First-principles data

Within r²SCAN+SOC, the Ta-Nb-Bi compound TaNbBi2 in Cm is found to have a volume of 23 Å³ per atom. Within vdW-DF-cx, LiCrS2 in P-3m1 (remark: not the ground state) is found to have a volume of 16 Å³ per atom. In the lab, it shows a volume of 15.57 Å³/atom (diffraction). BP in Fmm2 (on the lattice of BAs) was studied in rev-vdW-DF2, where its mean distance to the nearest neighbour equals 1.954 Å and its mean distance from the P site to its 3 nearest neighbours equals 1.956 Å. Within SevenNet-l3i5 (machine-learned potential), LaTiAl2O6 (lanthanum titanium aluminum oxide) in P4/mmm is found to have a formation energy of -2.8 eV per atom.